Calculated properties

compound	symmetry	case	measured	functional	remark	result
Cu2SnS3	Cc	-	-	r2SCAN0	-	calculated band gap 1.70 eV
zirconium triselenide (ZrSe3)	P21/m	-	a = 5.411, b = 3.749, c = 9.44 Å (on the paper's own axes)	revTPSS	-	lattice constant a 5.437 Å; lattice constant b 3.746 Å; lattice constant c 9.748 Å; cell angle β 97.33 degrees
neodymium aluminate (NdAlO3)	R-3c	-	static permittivity = 22.5 (rhombohedral, microwave frequencies)	hybrid DFT (HSE06)	-	static permittivity 23.9
MgAgAs-type PdErSb	-	-	-	vdW-DF2	-	elastic constant C33 107 GPa; elastic constant C44 37.0 GPa; elastic constant C66 37.0 GPa
KV2O4(IO3)3	Ima2	on the r2SCAN structure	-	B3LYP	-	calculated band gap 3.15 eV
NaMnF3	Pnma	-	a = 5.747, b = 8.004, c = 5.548 Å (diffraction, on the paper's own axes)	PBE+D3	-	lattice constant a 5.778 Å; lattice constant b 8.022 Å; lattice constant c 5.546 Å
tetragonal cesium superoxide	-	-	formation enthalpy = -286.2 kJ/mol (single crystal, 298 K)	BEEF-vdW	-	energy of formation -0.94 eV/atom
clinopyroxene calcium magnesium metasilicate	-	-	-	AM05	-	elastic constant C33 254 GPa; elastic constant C44 74.0 GPa; elastic constant C66 64.9 GPa
CoZr2	I4/mcm	-	-	revPBE+D3	-	net moment 0.00 μB/atom
orthorhombic Ba2SiO4	Pnma	-	-	DFT (PBEsol)	-	calculated band gap 4.88 eV
Be4Si2O9H2	Cmc21	-	-	r2SCAN+D4	-	energy of formation -2.71 eV/atom
cubic gallium arsenide	-	at the r2SCAN+D4 geometry	refractive index = 3.3 (zincblende, 300 K)	DFT (r2SCAN)	of the electrons alone, at long wavelengths	refractive index 3.38; birefringence 0.000